Simulation summary

Within PBE+D3(BJ), ordered Mg0.5Cd0.5Te in P-4m2 (under uniaxial strain of +2.4% in the [001] direction, other dimensions fixed) (remark: without LO-TO splitting) is found to have a top optical phonon of 273 cm-1.
Within PET-OMat-S (machine-learned potential), YCrO3 in R-3c is found to have a volume of 11.5 Å³/atom.
NbWS4 in P-6m2 (+1% biaxial strain in the (0001) plane) was studied in PBE+D3(BJ), where its lattice constant a equals 3.259 Å, its lattice constant c equals 11.98 Å, its density equals 6.102 g/cm³, its mean distance to the nearest neighbour equals 2.443 Å, its shortest distance from W to its first shell of neighbours equals 2.429 Å and its longest distance from W to its first shell of neighbours equals 2.429 Å.
Within PBEsol+U, ordered Na0.5Li0.5FeF3 in Amm2 (under uniaxial strain of +1% in the [100] direction, other dimensions fixed) is found to have a net moment of 0.80 μB/atom.
Pb3Zr2TiO9 in Amm2 was studied in DFT (LDA), where its computed smallest direct gap equals 2.727 eV.
Within HSE06@PBE, Cs2FCl in R-3m (+2.4% biaxial strain parallel to (0001)) is found to have a computed smallest direct gap of 6.395 eV.
Within rev-vdW-DF2, iodine trifluoride in Cmc2_1 is found to have a mean electron mass of 2.89 m_e.
Within DFT (PBE), CuAg7O4 in R-3m (+2% biaxial strain parallel to (10-10)) (remark: doubtful: the gap is so narrow that the bands may be crossed or inverted) is found to have a computed band gap of 0.05 eV.
Within Tersoff (force field), ordered Ge0.25Si0.75 in Fmm2 (-1% biaxial strain parallel to (100)) is found to have an energy relative to the unstrained cell of 2.315 meV/atom and a mean in-plane stress, positive in tension of -1.718 GPa.
Within DFT (r2SCAN), Si2GeP4 in P21/m is found to have a volume of 22.1 Å³/atom.
A two-dimensional (2D) nanosheet of Ni2PClBr2 (+1.5% in-plane uniaxial strain perpendicular to the shortest lattice vector) was studied in DFT (PBEsol), where its lattice constant a equals 3.448 Å, its lattice constant b equals 4.721 Å, its mean distance to the nearest neighbour equals 2.319 Å, its height between the outermost atoms equals 5.176 Å, its shortest distance from Br to its first shell of neighbours equals 2.376 Å and its longest distance from Br to its first shell of neighbours equals 2.401 Å.
Within DFT (PBEsol), tantalum monosulfide in P6_3/mmc is found to have a computed band gap of 0.00 eV.
ordered Mg2Ge0.5Si0.5O4 in P3m1 (uniaxial strain ∥ [0001]: -0.8%) was studied in WC, where its hole mass (harmonic mean over directions) equals 3.552 m_e.
Within DFT (PBEsol), HfTiN in Pmn2_1 (+2.4% biaxial strain parallel to (010)) is found to have a computed band gap of 0.00 eV.
Al2Ge2O7 in C2/c was studied in PET-OMAD-S (machine-learned potential), where its volume equals 11.6 Å³/atom. In the lab, it shows a volume of 11.39 Å³/atom (diffraction).
LiNbSe3 in R-3c (at a pressure of 4 GPa) was studied in LAK, where its density of states within about 0.2 eV of the Fermi level equals 0.113 states/eV per atom.